First-principles data

PBE+D3(BJ) run on InGa3N4 [P3m1], uniaxial [0001] strain of -3%, laterally clamped finished: average electron effective mass = 0.14 m_0
PBEsol run on ZnHfO3 [R3c] finished: average electron effective mass = 0.39 m_0
PBEsol run on BAlAsSb [R3m] finished: average electron effective mass = 0.32 m_0
LDA+U run on KAuRe2O8 [I-4] finished: average electron effective mass = 0.64 m_0
PBE run on ZrGeSiS6 [P2] finished: average electron effective mass = 1.07 m_0
mBJ run on Zn3InGaO6 [R3m] (remark: doubtful: the differences between the cells may be largely numerical noise or rounding) finished: average electron effective mass = 0.33 m_0 [measured: Zn3InGaO6 (R-3m): electron mass = 0.2 m_e (Seebeck coefficient against carrier density)]
PBEsol run on GeSiO4 [I41md], +2.25% uniaxial strain along [001], other dimensions held finished: average electron effective mass = 0.31 m_0
PBEsol run on beta-Si3N4 [P63/m], uniaxially strained by +1.2% along [1-100] finished: average electron effective mass = 0.50 m_0 [measured: Si3N4 (amorphous): electron mass = 0.5 m_e (film, approximate value)]
LDA run on ScInN2 [P4/mmm], uniaxially strained by -0.5% along [110] (remark: doubtful) finished: average electron effective mass = 0.23 m_0
LDA run on ScTaO4 [Pnc2] finished: average electron effective mass = 1.35 m_0
PBEsol run on Hf2SnGeO8 [Cmmm], biaxially strained by +1.5% in the (010) plane, cell otherwise fixed finished: average electron effective mass = 0.31 m_0
r2SCAN run on Na3InF6 [Fm-3m] finished: average electron effective mass = 0.58 m_0
PBEsol run on SiO2 [Cc], uniaxially strained by -3.6% along [010] finished: average electron effective mass = 0.54 m_0 [measured: SiO2 (amorphous): electron mass = 0.5 m_e (film, tunnelling effective mass, thermally grown thin oxide, Fowler-Nordheim tunnelling)]
r2SCAN run on In2NiF4 [I4/mmm] (remark: not the ground state; doubtful) finished: average electron effective mass = 0.59 m_0
PBEsol run on GeO2 [C2/c] finished: average electron effective mass = 0.47 m_0
PBEsol run on 21R-SiC, uniaxial [0001] strain of +4.5%, laterally clamped finished: average electron effective mass = 0.53 m_0 [measured: unstrained SiC (alpha, wurtzite, P63mc): electron mass = 0.6 m_e (300 K)]
PBEsol run on Cd5HgS6 [P3m1], +3.38% shear strain between [0001] and [11-20] finished: average electron effective mass = 0.09 m_0
vdW-DF-C09 run on 2H-WTe2 finished: average electron effective mass = 0.41 m_0
LAK run on VPO5 [C2/c] finished: average electron effective mass = 1.05 m_0
PBE+D3 run on LuNaSSe [I41md], uniaxially strained by +1% along [110] finished: average electron effective mass = 0.36 m_0
r2SCAN+D3(BJ) run on Ca2TiSiO6 [Fm-3m], +1.5% isotropic strain within the (001) plane finished: average electron effective mass = 1.13 m_0
LDA run on AsNbO4 [P-1] (remark: doubtful) finished: average electron effective mass = 1.67 m_0
PBE run on LiInF2 [P4/mmm] finished: average electron effective mass = 0.20 m_0
PBE run on LiZn2InS4 [I-42m], at 0.5 GPa finished: average electron effective mass = 0.23 m_0
PBEsol+U run on goethite (HFeO2), +3% isotropic strain within the (010) plane (remark: doubtful) finished: average electron effective mass = 2.94 m_0
PBEsol run on MgZnAl4Te8 [F-43m] finished: average electron effective mass = 0.60 m_0
PBE+D3(BJ) run on AgH4SbO4 [P2/m], cell parameters taken from AgH4AsO4 finished: average electron effective mass = 0.51 m_0
PBE run on Ge2CO6 [C222] finished: average electron effective mass = 0.47 m_0
PBEsol run on ScGa3O6 [Cm] finished: average electron effective mass = 0.30 m_0
r2SCAN+rVV10 run on ZrSnS4 [P2/m] (remark: doubtful: the gap is so narrow that the bands may be inverted) finished: average electron effective mass = 0.42 m_0
PBE run on CaSnZr2O6 [P4/mmm] finished: average electron effective mass = 0.72 m_0
revTPSS run on AgLi3H8N4 [I-4], +3% isotropic strain within the (001) plane finished: average electron effective mass = 0.50 m_0